We ran mTASK on MgY2 (I4/mmm) and found that its density of states N(E) averaged over approximately EF ± 0.2 eV is 0.808 states/eV per atom and its average vF is 3.052 10⁵ m/s.
We ran DFT-PBEsol on tetragonal NpCuPO (P4/nmm, tetragonal) (under uniaxial strain of +2.4% in the [001] direction) and found that its density of states N(E) averaged over approximately EF ± 0.2 eV is 1.349 states/eV per atom, its spin polarisation near the Fermi level is 94.65 %, its largest local spin magnetic moment μ_spin is 2.691 Bohr magnetons, its strain energy is 3.383 meV atom⁻¹ and its σ_uniaxial (tensile > 0) is 3.396 GPa.
We ran BLYP on orthorhombic hafnium titanium boride HfTi₂B₄ (Immm, orthorhombic) and found that its density of states N(E) averaged over approximately EF ± 0.2 eV is 0.336 states/eV per atom.
When hexagonal hafnium nitride (P-62m, hexagonal) (under biaxial strain of +3% in the (0001) plane, other dimensions fixed) is calculated with MS2, the density of states N(E) averaged over approximately EF ± 0.2 eV is 0.649 states/eV per atom.
We ran DFT-HSE06 on Pd3Se4 (C2/m) (-1% uniaxial strain along [100]) and found that its density of states N(E) averaged over approximately EF ± 0.2 eV is 0.343 states/eV per atom.
When cubic strontium molybdenum fluoride SrMoF₆ (Fm-3m, cubic) is calculated with WC, the density of states N(E) averaged over approximately EF ± 0.2 eV is 0.983 states/eV per atom, the spin polarisation near the Fermi level is 100 %, the G_VRH is 17.85 GPa, the VRH Young's modulus is 48.36 GPa, the single-crystal elastic constant C11 is 147.1 GPa and the single-crystal elastic constant C12 is 9.50 GPa.
We ran rSCAN on RuZr2N (Immm) and found that its density of states N(E) averaged over approximately EF ± 0.2 eV is 0.918 states/eV per atom and its average vF is 2.635 10⁵ m/s.
When orthorhombic Nd₂Co₂Al intermetallic (Immm, orthorhombic) (at a pressure of 5 GPa) is calculated with DFT-PBEsol (remark: doubtful: the average over energy may be far from the value at the Fermi level itself, and can even change the other way), the density of states N(E) averaged over approximately EF ± 0.2 eV is 2.830 states/eV per atom.
We ran DFT-HSE06 on LiCuAg3Zn4 (Imm2) (+1.5% biaxial strain in the (010) plane, other dimensions held) and found that its density of states N(E) averaged over approximately EF ± 0.2 eV is 0.232 states/eV per atom, its strain energy is 3.846 meV atom⁻¹ and its direction-averaged in-plane stress σip (positive for tension) is 2.634 GPa.
We ran PBEsol+U on TaV2MoO6 (R3) (-0.8% biaxial strain in the (0001) plane) and found that its density of states N(E) averaged over approximately EF ± 0.2 eV is 0.205 states/eV per atom, its spin polarisation near the Fermi level is -96.01 % and its largest local spin magnetic moment μ_spin is 1.833 Bohr magnetons.
When monoclinic titanium aluminum carbide Ti₂Al₂C₃ (C2/m, monoclinic) is calculated with optB88-vdW, the density of states N(E) averaged over approximately EF ± 0.2 eV is 0.398 states/eV per atom.
When unstrained Fe3Ge (hexagonal kagome, Mn3Sn type, P63/mmc) is measured, the ordered moment is 2 μB (for Fe). When D019 Fe3Ge (P63/mmc) (+2.4% uniaxial strain along [0001]) is calculated with DFT-r2SCAN, the density of states N(E) averaged over approximately EF ± 0.2 eV is 0.552 states/eV per atom, the spin polarisation near the Fermi level is -26.07 %, the largest local spin magnetic moment μ_spin is 2.651 Bohr magnetons, the strain energy is 5.445 meV atom⁻¹ and the σ_uniaxial (tensile > 0) is 5.785 GPa.
We ran DFT-r2SCAN on V3Ga (P63/mmc) (on the lattice of V3Sn) and found that its density of states N(E) averaged over approximately EF ± 0.2 eV is 0.903 states/eV per atom, its spin polarisation near the Fermi level is -12.10 % and its largest local spin magnetic moment μ_spin is 0.669 Bohr magnetons.
We ran DFT-PBEsol on Ag5Cu3 (Amm2) (-0.8% uniaxial strain along [010]) and found that its density of states N(E) averaged over approximately EF ± 0.2 eV is 0.264 states/eV per atom and its σ_uniaxial (tensile > 0) is -0.796 GPa.
When CdTe (Pm-3m) is calculated with DFT-r2SCAN, the density of states N(E) averaged over approximately EF ± 0.2 eV is 0.773 states/eV per atom and the average vF is 7.104 10⁵ m/s.
We ran DFT-PBEsol on rhombohedral Al₅PAs₄ (R-3m, rhombohedral) (under uniaxial strain of +1.2% in the [0001] direction) and found that its density of states N(E) averaged over approximately EF ± 0.2 eV is 0.353 states/eV per atom, its strain energy is 0.582 meV atom⁻¹ and its σ_uniaxial (tensile > 0) is 0.875 GPa.
When a sheet of WReSeS3 (-1% uniaxial strain along a shortest lattice vector) is calculated with TASK, the density of states N(E) averaged over approximately EF ± 0.2 eV is 0.466 states/eV per atom.
We ran r2SCAN+rVV10 on tetragonal silver manganese antimonide Ag₅Mn₂Sb (I4mm, tetragonal) and found that its density of states N(E) averaged over approximately EF ± 0.2 eV is 0.387 states/eV per atom and its largest local spin magnetic moment μ_spin is 4.399 Bohr magnetons.
When trigonal Mn₂FePtNi₂ intermetallic (P3m1, trigonal) is calculated with WC, the density of states N(E) averaged over approximately EF ± 0.2 eV is 0.972 states/eV per atom, the spin polarisation near the Fermi level is -35.08 % and the largest local spin magnetic moment μ_spin is 3.409 Bohr magnetons.
We ran MGGAC on orthorhombic BaSrAgCuO₄ (Pmmm, orthorhombic) (+3.6% [100]/[001] shear strain) and found that its density of states N(E) averaged over approximately EF ± 0.2 eV is 0.153 states/eV per atom.
We ran DFT-r2SCAN on hexagonal UPt₂Sn intermetallic (P6₃/mmc, hexagonal) (biaxially strained by +0.8% in the (0001) plane) and found that its density of states N(E) averaged over approximately EF ± 0.2 eV is 1.149 states/eV per atom, its spin polarisation near the Fermi level is 36.19 % and its largest local spin magnetic moment μ_spin is 1.905 Bohr magnetons.
When cubic palladium copper boride Pd₆Cu₂B (Fm-3m, cubic) is calculated with DFT-HSE06, the density of states N(E) averaged over approximately EF ± 0.2 eV is 0.267 states/eV per atom.
We ran DFT-HSE06 on L12 Pt₃Al (biaxially strained by -0.8% in the (110) plane) and found that its density of states N(E) averaged over approximately EF ± 0.2 eV is 0.493 states/eV per atom, its average vF is 5.344 10⁵ m/s, its strain energy is 2.100 meV atom⁻¹ and its direction-averaged in-plane stress σip (positive for tension) is -3.321 GPa.
When monoclinic IrAgCu₂ intermetallic (P2/m, monoclinic) is calculated with WC, the density of states N(E) averaged over approximately EF ± 0.2 eV is 0.703 states/eV per atom and the average vF is 3.953 10⁵ m/s.
We ran rev-vdW-DF2 on orthorhombic TiPt₃Li₂ intermetallic (Cmmm, orthorhombic) and found that its density of states N(E) averaged over approximately EF ± 0.2 eV is 0.327 states/eV per atom.
We ran r2SCAN+D3(BJ)-ATM on rhombohedral La₂Rh₃Cd intermetallic (R-3m, rhombohedral) and found that its density of states N(E) averaged over approximately EF ± 0.2 eV is 0.546 states/eV per atom.
When tetragonal V₆WMo intermetallic (P4/mmm, tetragonal) is calculated with DFT-r2SCAN, the density of states N(E) averaged over approximately EF ± 0.2 eV is 1.393 states/eV per atom.
We ran SCAN on tetragonal MnIr₄CuGa₂ intermetallic (P4/mmm, tetragonal) (remark: not the ground state) and found that its density of states N(E) averaged over approximately EF ± 0.2 eV is 0.650 states/eV per atom, its spin polarisation near the Fermi level is 45.90 % and its largest local spin magnetic moment μ_spin is 3.530 Bohr magnetons.
When tetragonal Mn₅Ir intermetallic (P4/mmm, tetragonal) is calculated with DFT (LDA) (remark: doubtful), the density of states N(E) averaged over approximately EF ± 0.2 eV is 1.601 states/eV per atom, the spin polarisation near the Fermi level is -5.61 %, the largest local spin magnetic moment μ_spin is 2.158 Bohr magnetons, the magnetocrystalline anisotropy energy (positive for an easy axis) is -0.187 meV atom⁻¹, the magnetocrystalline anisotropy energy density (positive for an easy axis) is -2.553 MJ/m³ and the atomic orbital magnetic moment (most magnetic element) is 0.015 Bohr magnetons.
When SnPt2S2Se4 (P3m1) (+0.75% uniaxial strain along [0001]) is calculated with HSE06+D3(BJ), the density of states N(E) averaged over approximately EF ± 0.2 eV is 0.048 states/eV per atom, the strain energy is 0.093 meV atom⁻¹ and the σ_uniaxial (tensile > 0) is 0.239 GPa.
We ran rSCAN on TiCrIrZn (F-43m) (-1% uniaxial strain along [001]) and found that its density of states N(E) averaged over approximately EF ± 0.2 eV is 0.093 states/eV per atom, its spin polarisation near the Fermi level is 38.91 % and its largest local spin magnetic moment μ_spin is 2.946 Bohr magnetons.
When rhombohedral mercury cadmium selenide Hg₃Cd₂Se₅ (R-3m, rhombohedral) is calculated with MVS (remark: doubtful), the density of states N(E) averaged over approximately EF ± 0.2 eV is 0.251 states/eV per atom.